First-principles data

In experiments on BeS (F-43m), the band gap is 5.5 eV. When B3 beryllium monosulfide is calculated with HSE06@PBE, the calculated energy gap is 4.1 eV.
As measured, Zr3Al (Pm-3m) has a band gap of 0 eV (a metal, no gap). We ran r2SCAN on Zr3Al (space group Pm-3m) and found that its calculated energy gap is 0.0 eV.
As measured, unstrained BaSe (Fm-3m) has a band gap of 3.6 eV. When rock salt barium monoselenide ((001)-plane biaxial strain: +1%, cell clamped out of plane) is calculated with r2SCAN+D4, the calculated energy gap is 2.4 eV.
When WMoGeSi (space group Pmm2, no. 25) is calculated with vdW-DF2, the calculated energy gap is 0.0 eV.
When VNbC (space group P3m1, no. 156) (at the lattice parameters of TaNbC) is calculated with LDA+SOC, the calculated energy gap is 0.0 eV.
We ran GLLB-SC on TiSiC₂ (space group P3m1, no. 156) (uniaxial strain ε = -1% along [0001]) and found that its calculated energy gap is 2.1 eV.
Experiment gives ZnO (F-43m) a band gap of 3.27 eV (zinc blende). When zinc monoxide (ZnO) (space group F4̄3m, no. 216) is calculated with PBEsol, the calculated energy gap is 0.6 eV.
When Ti₂MoCN₂ (space group I4/mmm, no. 139) is calculated with r2SCAN, the calculated energy gap is 0.0 eV.
Experimentally, CaF2 (Fm-3m) has a band gap of 12.1 eV (bulk). When calcium difluoride (CaF₂) (space group Fm3̄m, no. 225) is calculated with optB88-vdW, the calculated energy gap is 7.2 eV.
When ZrIrSi₃ (space group I4mm, no. 107) is calculated with PW91, the calculated energy gap is 0.0 eV.
When TaReMoP₃ (space group P6̄, no. 174) is calculated with r2SCAN, the calculated energy gap is 0.0 eV.
When GaBAs₂ (space group R3m, no. 160) (under biaxial strain of +0.8% in the (0001) plane) is calculated with PBE0@PBE, the calculated energy gap is 1.7 eV.
Experimentally, SiC (3C, F-43m) at ambient pressure has a band gap of 2.2 eV (298 K). When zinc blende carborundum (at a pressure of 2 GPa) is calculated with HSE06@PBE, the calculated energy gap is 2.3 eV.
Experimentally, AlIn3P4 (alloy, P63mc) has a band gap of 2.05 eV (nanostructure, 300 K, cathodoluminescence). When AlIn₃P₄ (space group P4̄3m, no. 215) is calculated with HSE06@PBE, the calculated energy gap is 2.0 eV.
Measurements on unstrained BP (F-43m) find a band gap of 2.0 eV (300 K). When wurtzite boron monophosphide (space group P6₃mc, no. 186) (+3% [0001] uniaxial strain, lateral dimensions fixed) is calculated with PBEsol, the calculated energy gap is 0.8 eV.
Experiment gives CuInTe2 (I-42d) at ambient pressure a band gap of 0.95 eV. We ran PBEsol0 on chalcopyrite copper indium ditelluride (at a pressure of 1.5 GPa) and found that its calculated energy gap is 1.2 eV.
As measured, LiCl (Fm-3m) has a band gap of 9.5 eV (NaCl structure, approximate value). When rock-salt LiCl (space group Fm-3m) is calculated with LAK, the calculated energy gap is 7.9 eV.
We ran PBE on antifluorite dipotassium selenide (space group Fm3̄m, no. 225) and found that its calculated energy gap is 2.2 eV.
We ran LDA on O3-type sodium cobalt oxide (at a pressure of 5 GPa) and found that its calculated energy gap is 0.8 eV.
When ScInAl2N4 (space group P4mm) is calculated with B3LYP, the calculated energy gap is 2.0 eV.
In the lab, unstrained Ag2O (Pn-3m) shows a band gap of 1.2 eV (300 K). We ran LDA on anti-CdI2-type disilver oxide (at the lattice parameters of Ag₂F) and found that its calculated energy gap is 0.0 eV.
We ran HSE06@PBE on Ga₃AlP₄ (space group I4̄2m, no. 121) and found that its calculated energy gap is 2.3 eV.
When TiCu₂Pt (space group Fm3̄m, no. 225) is calculated with LDA, the calculated energy gap is 0.0 eV.
We ran LDA (VWN) on Li₂RhAl (space group F4̄3m, no. 216) and found that its calculated energy gap is 0.0 eV.
When CsRb3Br4 (space group Pm-3m) is calculated with r2SCAN0, the calculated energy gap is 6.4 eV.
When Al₂PAs (space group P4̄m2, no. 115) (under biaxial strain of +1.5% in the (001) plane) is calculated with HSEsol, the calculated energy gap is 1.8 eV.
When MgGeO₂ (space group R3̄m, no. 166) is calculated with PBE0@PBE, the calculated energy gap is 2.5 eV.
When cesium hexachloroselenate(IV) (Cs₂SeCl₆) (space group Fm3̄m, no. 225) is calculated with HSE06, the calculated energy gap is 3.4 eV.
When Ga₂AlP₂Sb (space group I4̄m2, no. 119) is calculated with GW (G0W0@PBEsol), the calculated energy gap is 1.2 eV.
In the lab, Li3Sb (Fm-3m) shows a band gap of 1.25 eV (β). When trilithium antimonide (Li₃Sb) (space group Fm3̄m, no. 225) is calculated with PBE0@PBE, the calculated energy gap is 1.8 eV.
When YAlN₂ (space group P3m1, no. 156) (under biaxial strain of -1.5% in the (0001) plane) is calculated with PBEsol, the calculated energy gap is 1.7 eV.
When AuAg₂Sn (space group P6̄m2, no. 187) is calculated with PBEsol, the calculated energy gap is 0.0 eV.